When FeCl$_2$ (space group C2/m, #12) (+1.5% uniaxial strain along [010], other dimensions held) is calculated with PBEsol (remark: not the ground state), the net spin moment is 0.00 Bohr magnetons per atom. Experimentally, unstrained FeCl2 (R-3m) has a saturation moment per atom of 1.467 μB (single crystal, in a saturating field, 4.2 K, saturation magnetisation above the metamagnetic transition).
When CuAuRb$_6$O$_2$ (space group P$\bar{6}$m2, #187) is calculated with LAK, the calculated smallest valence-to-conduction band gap at the same k-point is 1.286 eV.
When wurtzite GaP (-1% biaxial strain in the (0001) plane) is calculated with PBE, the cell volume per atom is 20.5 A^3/atom. In experiments on unstrained GaP (F-43m), the volume is 20.24 Å³/atom (diffraction).
When Pb$_3$Pd$_8$Si (space group P$\bar{6}$m2, #187) is calculated with SCAN, the calculated band-gap energy is 0.00 eV.